Crystal	Symmetry	Case	Method	Remark	Result	observed
Pd2Cd3HgAl2	Pm	-	GGA-PBE	-	density of states within about 0.4 eV of the Fermi level 0.326 states/eV per atom	-
cubic RhAl₃	Pm3̄m	(1 1 1)-oriented surface, 8.9 Å slab	WC	-	work function 4.42 eV	-
thallium indium disulfide-III	-	(112̄0)-oriented surface, 5.7 Å slab	PET-OMAD-S (machine-learned potential)	-	surface energy 0.46 J/m²	-
alpha-NaFeO2-type potassium bismuth sulfide	-	(101̄0)-oriented surface, 7.2 Å slab	PET-OMat-S (machine-learned potential)	-	surface energy 0.45 J/m²	-
monoclinic Ga₂AlP₃	C2/m	C_P (next to 2 Al, 1 Ga and 1 P), with 8.33% carbon	WC	-	calculated widest gap near the Fermi level 0.377 eV; calculated gap between filled and empty levels 0.000 eV	-
rhombohedral CoAgAs₄	R3̄m	-	GGA-PBE	-	lattice constant a 4.217 Å; lattice constant c 21.78 Å; density 6.928 g/cm³; mean distance to the nearest neighbour 2.522 Å; shortest distance between two atoms 2.440 Å	-
fcc copper	-	(1 1 0)-oriented surface, 5.0 Å slab	LDA	-	work function 4.85 eV	work function = 4.48 eV (fcc, single crystal, (110) face, photoemission)
diamond cubic silicon	Fd3̄m	(1 1 1)-oriented surface, 9.5 Å film with H-terminated surfaces	HSEsol	-	calculated smallest direct gap 2.480 eV	bulk Si (Fd-3m): smallest direct gap = 3.4 eV (300 K)
monoclinic HfWO₅	Pm	-	r²SCAN	doubtful: the average over energy may be far from the value at the Fermi level itself, and can even change the other way	density of states within about 0.4 eV of the Fermi level 0.016 states/eV per atom	-
rhombohedral ordered InSe₀.₅S₀.₅	R3m	atomically thin sheet, 4 layers thick	optB88-vdW	doubtful	ionization potential 6.27 eV	-
orthorhombic CdHg₃I₃Br₅	Pmm2	-	MACE-MPA-0+D3(BJ) (machine-learned potential)	-	volume 35.9 Å³ per atom	-
monoclinic BiSbS₂Te	P2/m	-	PBE+D3(BJ)	doubtful	hole mass (harmonic mean over directions) 0.424 m_e	-
α-germanium selenide	-	atomically thin sheet, 2 layers thick	HSE	-	calculated band gap 1.49 eV	GeSe (Pnma): band gap = 1.26 eV (nanostructure, 4 layers, diffuse reflectance)
TaVC	P-3m1	Mo substituting for V, 1 in 8	GGA-PBEsol	-	density of states within about 0.4 eV of the Fermi level 0.448 states/eV per atom	-
Nb3CN2	P-6m2	Mo substituting for Nb (next to 3 C and 3 N), 1 in 12	GGA-PBEsol	-	density of states within about 0.4 eV of the Fermi level 0.342 states/eV per atom	-
monoclinic ordered Sc₀.₈In₀.₂N	C2/m	-	PET-MAD-S 1.6+D3(BJ) (machine-learned potential)	-	shear modulus (Hill average) 145.8 GPa; Young's modulus (Hill average) 350.5 GPa	-
B33 ZrNi	Cmcm	(0 1 0)-oriented surface, 9.9 Å slab	GGA-PBEsol	-	density of states within about 0.2 eV of the Fermi level 0.882 states/eV per atom	-
CoNiSi2	Pmm2	(110) surface, 4.3 Å film	r²SCAN	-	density of states within about 0.2 eV of the Fermi level 0.485 states/eV per atom; spin polarisation near the Fermi level -29.91 %; largest spin moment on one atom 0.971 μB	-
fluorite-type cobalt disilicide	Fm3̄m	(1 1 1)-oriented surface, 6.2 Å slab	GGA-PBE	-	work function 5.11 eV	CoSi2 (Fm-3m): work function = 4.4 eV
HfTaB2	P4/mmm	(110) surface, 9.3 Å film	PET-OMAD-S (machine-learned potential)	-	surface energy 2.12 J/m²	-
orthorhombic Mg₂Cd	Cmcm	Zn_Mg (next to 6 Cd and 6 Mg), 1 of 24 replaced	GGA-PBE	-	lattice constant a 3.233 Å; lattice constant b 16.05 Å; lattice constant c 5.012 Å; mean distance from the doped site to its 12 nearest neighbours 3.103 Å; change in volume per atom -0.722 %	-
Al2Ga4P3As3	P1	-	r²SCAN	-	transverse speed of sound in a polycrystal 3.489 km/s; elastic Debye temperature 414.0 K	-
orthorhombic TaNbO₅	Pmm2	neutral Hᵢ, 28-atom cell, μ_i = μ_i(pure element)	GGA-PBE	-	formation energy 2.68 eV	-
hexagonal TiSeTe	P6̄m2	Nb_Ti (next to 6 Se), with 12.5% niobium	rev-vdW-DF2	-	lattice constant a 3.575 Å; lattice constant c 13.22 Å; mean distance from the doped site to its 6 nearest neighbours 2.619 Å; change in volume per atom 0.027 %	-
hexagonal BiPd	P6₃/mmc	(101̄0)-oriented surface, 11.1 Å slab	PW91	-	calculated band gap 0.00 eV	bulk BiPd (orthorhombic, Cmc21): band gap = 0 eV (a metal, no gap)
monoclinic ZrSn₂S₆	C2/m	-	HSE06@PBE	-	calculated smallest direct gap 1.704 eV	-
trigonal NiCuIn	P3m1	(112̄0)-oriented surface, 6.3 Å slab	PET-OMat-S (machine-learned potential)	-	surface energy 1.04 J/m²	-
hexagonal Zr₆GaTe₂	P6̄2m	-	PET-OMat-S (machine-learned potential)	-	volume 22.0 Å³ per atom	-
rhombohedral ScZnAlO₄	R3m	(112̄0)-oriented surface, 4.9 Å slab	GGA-PBEsol	-	electron affinity 3.43 eV	-
NiCrO4	C2/m	-	LDA	-	net magnetic moment 0.32 μB per atom	-
orthorhombic RuIrPtNiAl₄	Pmmm	-	GGA-PBEsol	-	volume 13.1 Å³ per atom	-
hexagonal W₅Ge₃	P6₃/mcm	neutral V_W (8-fold site), supercell size: 32 atoms	GGA-PBEsol	-	density of states within about 0.4 eV of the Fermi level 0.654 states/eV per atom	-